| compound | space group | case | theory | remark | result | experiment |
|---|---|---|---|---|---|---|
| Hf3Se2 | I4/mmm | - | optB88-vdW | - | density of electronic states g(E) within roughly 0.2 eV on either side of the Fermi level 0.327 states/eV per atom | - |
| rutile RuO2 | - | sheared by +5.4% between the [110] and [001] axes | DFT (r2SCAN) | doubtful: the average over energy may be far from the value at the Fermi level itself, and can even change the other way | density of electronic states g(E) within roughly 0.2 eV on either side of the Fermi level 0.513 states/eV per atom | - |
| Ca2Rh | I4/mmm | - | WC+SOC | - | density of electronic states g(E) within roughly 0.2 eV on either side of the Fermi level 0.546 states/eV per atom; ⟨v_F⟩ 5.639 10⁵ m/s | - |
| BaNa2Y | P4/mmm | - | DFT (LDA) | - | density of electronic states g(E) within roughly 0.2 eV on either side of the Fermi level 1.517 states/eV per atom | - |
| TiMo2Mn | F-43m | on the lattice of WMo2Mn | MS2 | - | density of electronic states g(E) within roughly 0.2 eV on either side of the Fermi level 0.860 states/eV per atom; ⟨v_F⟩ 3.676 10⁵ m/s | - |
| SnPb2CGe2 | I-4m2 | - | DFT (r2SCAN) | - | density of electronic states g(E) within roughly 0.2 eV on either side of the Fermi level 0.234 states/eV per atom | - |
| fcc ErH2 | - | biaxial ε_∥ = +2%, (110) plane | DFT (r2SCAN) | - | density of electronic states g(E) within roughly 0.2 eV on either side of the Fermi level 0.819 states/eV per atom; ⟨v_F⟩ 1.712 10⁵ m/s; spin polarization around the Fermi energy -72.98 %; largest atomic spin magnetic moment 2.775 Bohr magnetons; strain energy -193.6 meV/atom; mean in-plane normal stress in the tension-positive convention 4.099 GPa | unstrained ErH2 (Fm-3m): ordered moment 2.75 μB (powder, for Er, 166Er Mössbauer hyperfine field) |
| CoGeSi | F-43m | - | DFT (r2SCAN) | - | density of electronic states g(E) within roughly 0.2 eV on either side of the Fermi level 0.376 states/eV per atom; ⟨v_F⟩ 7.233 10⁵ m/s; intraband plasma frequency ω_p (isotropic average) 6.306 eV; (ρλ)_avg over directions 9.362 10⁻¹⁶ Ω m² | - |
| RhSn2 | Fm-3m | - | DFT-PBEsol | - | density of electronic states g(E) within roughly 0.2 eV on either side of the Fermi level 0.386 states/eV per atom; ⟨v_F⟩ 8.418 10⁵ m/s | - |
| HfTiSe6 | Pm | constrained to the HfTiS6 lattice | HSE06+D3(BJ) | - | density of electronic states g(E) within roughly 0.2 eV on either side of the Fermi level 0.111 states/eV per atom | - |
| Ca3Zn | Pm-3m | - | DFT (r2SCAN) | - | density of electronic states g(E) within roughly 0.2 eV on either side of the Fermi level 1.107 states/eV per atom | - |
| Sc4InGaC2 | P-6m2 | - | r2SCAN-L | - | density of electronic states g(E) within roughly 0.2 eV on either side of the Fermi level 0.505 states/eV per atom | - |
| ZrNbCB | P4/mmm | - | DFT (r2SCAN) | - | density of electronic states g(E) within roughly 0.2 eV on either side of the Fermi level 0.203 states/eV per atom; ⟨v_F⟩ 4.579 10⁵ m/s; intraband plasma frequency ω_p (isotropic average) 3.340 eV; ħω_p,ab 3.386 eV; unscreened plasma frequency along c 3.246 eV; (ρλ)_avg over directions 24.74 10⁻¹⁶ Ω m² | - |
| ScRh2Ag | P4/mmm | - | r2SCAN+rVV10 | - | density of electronic states g(E) within roughly 0.2 eV on either side of the Fermi level 1.164 states/eV per atom; ⟨v_F⟩ 3.104 10⁵ m/s | - |
| Sc3AlN | Pm-3m | - | DFT-PBEsol | - | density of electronic states g(E) within roughly 0.2 eV on either side of the Fermi level 0.460 states/eV per atom; shear modulus (VRH average) 91.78 GPa; Hill-averaged Young's modulus 218.2 GPa; elastic modulus C11 244.7 GPa; elastic modulus C12 52.93 GPa; elastic modulus C44 89.16 GPa | Young's modulus 249 GPa (cubic) |
| Zr2ZnIn | Pmmm | - | GAM | - | density of electronic states g(E) within roughly 0.2 eV on either side of the Fermi level 0.834 states/eV per atom; ⟨v_F⟩ 2.921 10⁵ m/s; intraband plasma frequency ω_p (isotropic average) 3.573 eV; (ρλ)_avg over directions 14.08 10⁻¹⁶ Ω m² | - |
| Mo3Pd | Pm-3n | constrained to the Nb3Pd lattice | PBEsol+SOC | - | density of electronic states g(E) within roughly 0.2 eV on either side of the Fermi level 1.222 states/eV per atom | - |
| Sc6SiGeC2 | Fm-3m | biaxial ε_∥ = +0.8%, (001) plane | DFT (r2SCAN) | - | density of electronic states g(E) within roughly 0.2 eV on either side of the Fermi level 0.460 states/eV per atom; strain energy 2.001 meV/atom; mean in-plane normal stress in the tension-positive convention 2.236 GPa | - |
| BeHgMnSe3 | Imm2 | - | DFT (LDA) | not the ground state | density of electronic states g(E) within roughly 0.2 eV on either side of the Fermi level 0.023 states/eV per atom; spin polarization around the Fermi energy 37.74 %; largest atomic spin magnetic moment 4.122 Bohr magnetons | - |
| LaRuGeN | P4/nmm | - | TM | - | density of electronic states g(E) within roughly 0.2 eV on either side of the Fermi level 0.432 states/eV per atom | - |
| HfVC | Fmmm | - | hybrid DFT (HSE06) | - | density of electronic states g(E) within roughly 0.2 eV on either side of the Fermi level 0.405 states/eV per atom | - |
| AgCu2Ga | P-6m2 | - | LDA (VWN) | - | density of electronic states g(E) within roughly 0.2 eV on either side of the Fermi level 0.227 states/eV per atom; ⟨v_F⟩ 9.735 10⁵ m/s | - |
| SbRh3 | Pm-3m | +1.2% biaxial strain in the (001) plane | WC+SOC | - | density of electronic states g(E) within roughly 0.2 eV on either side of the Fermi level 0.621 states/eV per atom; ⟨v_F⟩ 3.079 10⁵ m/s | - |
| ZrPtCuAl | F-43m | - | HISS | - | density of electronic states g(E) within roughly 0.2 eV on either side of the Fermi level 0.176 states/eV per atom; ⟨v_F⟩ 4.211 10⁵ m/s | - |
| CuIn | P6/mmm | - | DFT-PBEsol | - | density of electronic states g(E) within roughly 0.2 eV on either side of the Fermi level 0.334 states/eV per atom | - |
| ZnHf4InC2 | P-6m2 | constrained to the MgHf4InC2 lattice | HISS | - | density of electronic states g(E) within roughly 0.2 eV on either side of the Fermi level 0.307 states/eV per atom | - |
| MnAlTe | F-43m | - | DFT-PBEsol | not the ground state | density of electronic states g(E) within roughly 0.2 eV on either side of the Fermi level 1.003 states/eV per atom; ⟨v_F⟩ 3.237 10⁵ m/s; spin polarization around the Fermi energy -58.91 %; largest atomic spin magnetic moment 3.744 Bohr magnetons | - |
| Ta2Co | I4/mcm | +2% biaxial strain in (110), no Poisson relaxation | r2SCAN+SOC | doubtful: the average over energy may be far from the value at the Fermi level itself, and can even change the other way | density of electronic states g(E) within roughly 0.2 eV on either side of the Fermi level 0.900 states/eV per atom | - |
| Sn3Ge | Fm-3m | - | DFT (LDA) | doubtful: the k-mesh, or the interpolation on it, may be too coarse | density of electronic states g(E) within roughly 0.2 eV on either side of the Fermi level 0.500 states/eV per atom; ⟨v_F⟩ 12.82 10⁵ m/s | - |
| PtCoSi | F-43m | - | DFT (LDA) | - | density of electronic states g(E) within roughly 0.2 eV on either side of the Fermi level 0.504 states/eV per atom; ⟨v_F⟩ 5.725 10⁵ m/s | - |
| TiNbMoZn | P4mm | - | AM05 | - | density of electronic states g(E) within roughly 0.2 eV on either side of the Fermi level 0.838 states/eV per atom; ⟨v_F⟩ 2.783 10⁵ m/s | - |
| Sn4SiGe3 | Pmm2 | sheared by +4.5% between the [001] and [100] axes | DFT-PBEsol | - | density of electronic states g(E) within roughly 0.2 eV on either side of the Fermi level 0.132 states/eV per atom; strain energy 5.914 meV/atom; τ_shear 1.507 GPa | - |